DFT results

Cu3AsS4 [P-43m], (111) biaxial strain, ε = +1%
functional: DFT-PBEsol
volume: 18 Å³ per atom
measured: unstrained Cu3AsS4 (Pmn21): volume = 18.46 Å³/atom (diffraction)

AlSiS [R-3m]
functional: r2SCAN+D3(BJ)
volume: 21 Å³ per atom

YZr2Rh3 [P4/mmm]
functional: PET-OMAD-S (machine-learned potential)
volume: 18 Å³ per atom

In4NPSbAs [I-4]
functional: r2SCAN50
volume: 24 Å³ per atom

scandium orthovanadate (ScVO4) [P2/c]
functional: DFT-PBEsol
volume: 10 Å³ per atom
measured: ScVO4 (I41/amd): volume = 11.72 Å³/atom (diffraction)

In4GaSb5 [I-4]
functional: PET-MAD-S 1.6 (machine-learned potential)
volume: 34 Å³ per atom

TiTaW2Mo4 [R-3m]
functional: DFT (r2SCAN)
volume: 16 Å³ per atom

SrMg2H6 [P4/mmm], P = 4 GPa
functional: N12
volume: 11 Å³ per atom

boron monoselenide (BSe) [Fmm2]
functional: vdW-DF3-opt1
volume: 16 Å³ per atom

CaAg4Sb2 [R-3m]
functional: optB88-vdW
volume: 23 Å³ per atom

CoPt3Al4 [R3], P = 1.5 GPa
functional: DFT (r2SCAN)
volume: 14 Å³ per atom

Ta3Pb [P4/mmm]
functional: DFT (r2SCAN)
volume: 19 Å³ per atom

zinc tin nitride (ZnSnN2) [R-3m]
functional: DFT (r2SCAN)
volume: 11 Å³ per atom

PtAl7 [C2/m]
functional: DFT-PBEsol
volume: 15 Å³ per atom

MgCaZn3Se5 [Imm2]
functional: DFT (r2SCAN)
volume: 26 Å³ per atom

ZrTiAl6 [P-6m2]
functional: r2SCAN+D3(BJ)
volume: 16 Å³ per atom

Rh2Ni3 [I4/mmm]
functional: DFT (r2SCAN)
volume: 12 Å³ per atom

CsPb2F5 [I4/mmm]
functional: PET-MAD-S 1.6+D3(BJ) (machine-learned potential)
volume: 19 Å³ per atom

Sr4SbBiO [I4mm]
functional: MACE-MPA-0+D3(BJ) (machine-learned potential)
volume: 30 Å³ per atom

GaCl2I [P-1], at 0.5 GPa
functional: HSE06+D3
volume: 32 Å³ per atom

β-TaNO [P2_1/c], (001) biaxial strain, ε = -2%
functional: DFT (r2SCAN)
volume: 10 Å³ per atom
measured: unstrained TaNO (P21/c): volume = 10.76 Å³/atom (diffraction)

CuAuIn4 [P4/mmm]
functional: r2SCAN+rVV10
volume: 22 Å³ per atom

MnV2S6 [C2/m]
functional: rVV10
volume: 18 Å³ per atom

Ba2Sr2As2O [I4/mmm]
functional: DFT (r2SCAN)
volume: 30 Å³ per atom

Nb4B2SnO [P-6m2]
functional: DFT (r2SCAN)
volume: 14 Å³ per atom

MnCo [Pm-3m], (110) biaxial strain, ε = +3.6%
functional: DFT-PBEsol
volume: 12 Å³ per atom

Mg2CdHgTe4 [P3m1], (0001) biaxial strain, ε = -2%
functional: DFT (r2SCAN)
volume: 34 Å³ per atom

ScPd2Cu [I4/mmm]
functional: hybrid DFT (HSE06)
volume: 15 Å³ per atom

Pb2S3 [R-3m]
functional: DFT (LDA)
volume: 23 Å³ per atom

InAl4SbAs4 [Imm2]
functional: r2SCAN+SOC
volume: 25 Å³ per atom

HfTeSe [C2/m], (100) biaxial strain, ε = -1.5%
functional: rVV10
volume: 28 Å³ per atom

V2PdC [R3m]
functional: DFT (r2SCAN)
volume: 12 Å³ per atom